First-principles data

PdAu, (001) film, about 12 Å thick ({111} on the underlying cubic axes) by DFT-r2SCAN -> work function 5.26 eV
Rh2Sn [Pnma], (010) surface, 6.3 Å film by DFT-PBEsol -> work function 4.68 eV
Si3CGe2 [P3m1], (11-20) surface, 3.6 Å film by DFT-PBEsol -> ionization energy 4.94 eV
Si5GeAs3P3, sheet by DFT-PBE -> ionization energy 5.60 eV
W2Se3Te [#11], 2D slab, 1 layer by optB86b-vdW (remark: doubtful) -> ionization energy 5.34 eV
(111) α-lithia surface, 13.4 Å film by HSE06@PBE -> calculated band gap 4.32 eV; vs lab value: bulk Li2O (Fm-3m): optical gap = 6.6 eV (optical absorption)
t-elemental selenium, H_i^0, under +3% of biaxial strain in the (0001) plane, 27-atom cell, from the pure elements by PET-OMat-S+D3(BJ) (machine-learned potential) -> formation energy 0.69 eV
In2AlP2Sb [Imm2] by DFT-PBEsol -> electron effective mass 0.06 electron masses